Computed values

At the DFT (PBEsol) level, Pt3 S2 Se3 Te1 (space group Cm, No. 8) (-3% biaxial strain in the (010) plane) shows a lattice parameter a of 11.61 Å, a unit-cell edge length b of 3.794 Å, a lattice constant c of 8.015 Å, a volumetric mass density of 9.591 g/cc, a ⟨dNN⟩ of 2.443 Å and a min. Pt–1NN distance of 2.373 Å.

At the PET-OMat-S (machine-learned potential) level, TaCo (space group Pm-3m) (remark: not the ground state) shows a mean atomic volume of 14.6 A^3/atom.

According to PET-OMAD-S (machine-learned potential), Mg2Sn2S3Se (space group R-3m) has a Hill-averaged shear modulus GH of 34.11 GPa, a VRH-averaged elastic modulus E of 86.57 GPa, a c11 of 94.18 GPa, a c12 of 36.49 GPa, a c13 of 48.06 GPa and a c33 of 114.7 GPa.

At the DFT (r2SCAN) level, TcPt3O6 (space group Cmmm) (-1.5% biaxial strain in the (010) plane) shows a distance from O to its farthest first-shell neighbor of 2.518 Å and a strain perpendicular to the (010) plane of 1.508 %.

According to DFT (PBEsol), As1 Sc4 Te2 Ti1 (space group P2/m, No. 10) (remark: not the ground state) has a longitudinal sound speed in the polycrystalline material of 4.344 km s⁻¹, a polycrystalline transverse sound velocity of 2.201 km s⁻¹ and a θD from elastic constants of 259.0 K.

At the DFT (r2SCAN) level, Mo4CrMn3 (space group P4/mmm) (+2% biaxial strain in the (001) plane) (remark: doubtful) shows a magnetic moment of 0.59 Bohr magnetons per atom.

At the DFT (r2SCAN) level, La2 Ni2 O5 (space group C2/c, No. 15) (at 2 GPa) shows a lattice parameter a of 7.803 Å, a unit-cell edge length b of 7.720 Å, a lattice constant c of 7.447 Å, a volumetric mass density of 7.053 g/cc, a ⟨dNN⟩ of 1.988 Å and a min. La–1NN distance of 2.384 Å.

At the DFT (PBEsol) level, Co1 Ir1 Mo1 (space group P2_1/m, No. 11) (remark: without LO-TO splitting) shows a maximum zone-center phonon frequency (no LO-TO splitting) of 272 cm^-1.

At the PET-OMat-S (machine-learned potential) level, Co3 Ni2 Pd1 (space group Amm2, No. 38) shows an E_f of 0.03 eV/atom.

At the HSEsol level, Al1 H1 P1 Rb1 (space group P6_3mc, No. 186) shows a mean atomic volume of 21.2 A^3/atom.

According to hybrid DFT (HSE06), HgAg4As2 (space group R-3m) has a calculated band gap of 0.00 eV.

According to PET-OMat-S (machine-learned potential), Pb2CoTeO6 (space group R-3) has a mean atomic volume of 13.4 A^3/atom. When Pb2CoTeO6 (Fm-3m) is measured, the volume is 12.82 Å³/atom (diffraction).

At the DFT (r2SCAN) level, Hf3 Pb2 (space group P4/mbm, No. 127) shows a bulk modulus K of 111 GPa.

According to DFT (r2SCAN), K2 S1 Sb2 Se3 (space group P1, No. 1) (at 8 GPa) has a hole effective mass (harmonic mean over directions) of 0.506 m₀.

At the MN15 level, Al1 K1 Se2 (space group I-42d, No. 122) shows a calculated band gap of 4.94 eV.

At the hybrid DFT (HSE06) level, Hg1 Mg2 Se4 Zn1 (space group Cm, No. 8) (+1% uniaxial strain along [100]) shows a distance from Se to its farthest first-shell neighbor of 2.677 Å and a mean transverse normal strain of -0.300 %.

At the PET-OMat-S (machine-learned potential) level, RbOsF6 (space group R-3m) shows a c11 of 23.70 GPa, a c12 of 13.62 GPa, a c13 of 6.63 GPa, a c33 of 22.44 GPa and a c44 of 0.67 GPa.

According to DFT (PBEsol), As1 Co1 Ru1 (space group F-43m, No. 216) has a lowest optical-branch frequency at the BZ center (negative for an imaginary mode) of 202.0 cm^-1.

At the vdW-DF3-opt1 level, Ge1 Hf2 (space group I4/mcm, No. 140) (+3% uniaxial strain along [110], other dimensions held) shows a density of states N(E) averaged over approximately EF ± 0.2 eV of 0.426 states/eV per atom and a σ_uniaxial (tensile > 0) of 6.983 GPa.

At the hybrid DFT (HSE06) level, Cu2 Mg1 Te4 Ti1 (space group Pmm2, No. 25) shows a calculated band gap of 0.96 eV.

At the DFT (PBEsol) level, Ba7 Li2 O40 P12 Pb2 (space group P-1, No. 2) shows an E_f of -2.60 eV/atom.

At the MACE-MPA-0 (machine-learned potential) level, Cu1 Zn5 (space group P4/mmm, No. 123) (remark: doubtful: the cell is unstable against strain in DFT) shows a Hill-averaged shear modulus GH of 19.40 GPa, a VRH-averaged elastic modulus E of 53.48 GPa, a c11 of 101.7 GPa, a c12 of 55.93 GPa, a c13 of 60.38 GPa and a c33 of 103.0 GPa.

At the DFT (PBEsol) level, Ir1 Rh7 (space group Fm-3m, No. 225) shows a lowest optical-branch frequency at the BZ center (negative for an imaginary mode) of 125.8 cm^-1.

At the evGW0@r²SCAN level, Li1 S3 Ta1 (space group Pnma, No. 62) shows a calculated minimum direct band gap of 1.383 eV.